Simulation summary

Formula; Space group; Case; Theory; Remark; Result; observed
TiO2 (titanium oxide); Fm-3m; on the lattice of ZrO2; GGA-PBEsol; without LO-TO splitting; top zone-centre optical mode 436 cm-1; unstrained TiO2 (P42/mnm): highest zone-centre phonon = 828 cm⁻¹ (300 K, polarised Raman)
GdAlO3 (gadolinium aluminum oxide); P3m1; -; r2SCAN+rVV10; -; largest atomic spin magnetic moment 6.745 Bohr magnetons; GdAlO3 (Pnma): ordered moment = 6.1 μB (for Gd, below 0.83 of the Néel temperature, neutron diffraction)
GaAlN2 (gallium aluminum nitride); Pmc21; -; GGA-PBE; -; calculated bandgap 3.0 eV; -
Nd2ZnTiO6 (neodymium zinc titanium oxide); P4/mmm; at 10 GPa; GGA-PBEsol; doubtful; DOS within ~0.2 eV of EF 1.532 states/eV per atom; -
LiC (lithium carbide); Immm; -; GGA-PBEsol; -; "unit-cell edge length a 3.573 angstrom; b lattice parameter 4.808 angstrom; lattice parameter c 5.306 angstrom; calculated density 1.381 g cm⁻³; mean nearest-neighbour distance 1.719 angstrom; minimum distance from C to its nearest neighbors 1.259 angstrom"; a = 3.652, b = 4.831, c = 5.434 Å (diffraction, on the paper's own axes), density = 1.3 g/cm³ (orthorhombic)
cubic SrSnO3; -; -; r2SCAN+SOC; -; average electron effective mass 0.22 m_0; -
Hf3MoN4 (hafnium molybdenum nitride); Cmmm; -; PET-OMat-S (machine-learned potential); -; bulk modulus B 272 GPa; -
TiVGe2Si2; F222; -; DFT-LDA; -; DOS within ~0.2 eV of EF 0.355 states/eV per atom; -
antiperovskite Na3OI; -; +2.4% biaxial strain in the (001) plane, other dimensions held; RPBE; -; calculated bandgap 1.8 eV; -
B1 AlN; -; +1% uniaxial strain along [111]; MEAM (force field); -; average volume per atom 9 Å3/atom; unstrained AlN (P63mc): volume = 10.43 Å³/atom (diffraction)
cubic BaTiO3; -; +1.8% shear strain between [001] and [110]; HSE; -; calculated lowest direct band-gap energy E_dir 3.185 eV; unstrained BaTiO3 (Pm-3m): band gap = 3.41 eV (thermal gap from high-temperature equilibrium conductivity (above 600 C), conductivity minimum vs PO2)
AlBN2; P-6m2; at 4 GPa; DFT-LDA; -; mean clamped-ion dielectric constant 5.261; -
Hf2ZrTiO8 (hafnium zirconium titanium oxide); P-42m; -2.4% biaxial strain in the (001) plane; r²SCAN; -; average electron effective mass 2.25 m_0; -
GaAl5P3As3; Cm; -; HSE06@PBE; -; calculated bandgap 2.1 eV; -
InGaAs2 (indium gallium arsenide); P3m1; -; PET-OMat-S (machine-learned potential); -; "C44 24.72 GPa; Poisson's ratio (Hill) 0.257; empirically estimated Vickers hardness 4.338 GPa; longitudinal acoustic velocity (polycrystalline average) 4.113 km s⁻¹; isotropic aggregate VS 2.354 km s⁻¹; Debye temperature derived from elastic moduli 260.3 K"; -
Pb2TaSnO6 (lead tantalum tin oxide); P4/mmm; -; LAK; -; DOS within ~0.2 eV of EF 0.381 states/eV per atom; -
rutile ZnF2; P42/mnm; -0.8% uniaxial strain along [100]; GGA-PBEsol; doubtful; hole effective mass (harmonic mean over directions) 3.016 m_0; -
hcp Co; -; at 15 GPa; GGA-PBEsol; -; lowest zone-center optical phonon frequency (negative if imaginary) 179.8 cm-1; -
YScInN3 (yttrium scandium indium nitride); Cm; +3% shear strain between [001] and [010]; r²SCAN; -; calculated bandgap 1.4 eV; -
SnO2 (tin oxide); P3221; -; MS2; -; calculated lowest direct band-gap energy E_dir 2.048 eV; SnO2 (P42/mnm): band gap = 3.5 eV (n-type electrode)
cubic CsTlCl3; Fm-3m; -3% uniaxial strain along [111]; DFT-LDA; -; "unit-cell edge length a 10.80 angstrom; calculated density 4.680 g cm⁻³; mean nearest-neighbour distance 2.827 angstrom; minimum distance from Cs to its nearest neighbors 3.708 angstrom; longest Cs bond length in the first coordination shell 3.877 angstrom; average Poisson strain 1.357 %"; -
In3PAs2; P3m1; -; PET-OMAD-S (machine-learned potential); -; "C44 22.61 GPa; Poisson's ratio (Hill) 0.297; empirically estimated Vickers hardness 3.986 GPa; longitudinal acoustic velocity (polycrystalline average) 4.138 km s⁻¹; isotropic aggregate VS 2.225 km s⁻¹; Debye temperature derived from elastic moduli 245.7 K"; -
rutile-type ZrO2; P42/mnm; -; HSE06@PBE; -; calculated bandgap 5.6 eV; ZrO2 (phase not stated): band gap = 5.8 eV
LiPC2O6; R32; -; PET-OMat-S (machine-learned potential); without LO-TO splitting; top zone-centre optical mode 1345 cm-1; -
CdHgSe2 (cadmium mercury selenide); P3m1; -3% biaxial strain in the (11-20) plane; PBE+D3; without LO-TO splitting; top zone-centre optical mode 190 cm-1; -
Ga3Al2Sb5; C2; -; PBE+D3(BJ); doubtful: it includes the strain energy of another functional's geometry; formation energy from the elements -0.1 eV atom⁻¹; -
Sr2PdHgO4 (strontium palladium mercury oxide); P4/mmm; -; SevenNet-0 (machine-learned potential); -; average volume per atom 19 Å3/atom; -
Nb-Mo compound NbMo; Pm-3m; -; GGA-PBE; -; formation energy from the elements -0.1 eV atom⁻¹; -
cuprite Cu2O; -; +3% uniaxial strain along [111]; MACE-MPA-0+D3(BJ) (machine-learned potential); -; "energy relative to the unstrained structure 0.189 meV/atom; σ (uniaxial, tension positive) 0.053 GPa"; -
GaNbO4; Cmmm; +1.5% biaxial strain in the (001) plane, other dimensions held; GGA-PBE; without LO-TO splitting; top zone-centre optical mode 737 cm-1; -
Sr2ZrTiO6 (strontium zirconium titanium oxide); P4mm; -; GGA-PBE; -; calculated bandgap 2.0 eV; -
Nb2O5 (niobium oxide); P2/m; -; GGA-PBE; -; energy relative to the I4/mmm phase -81.98 meV/atom; -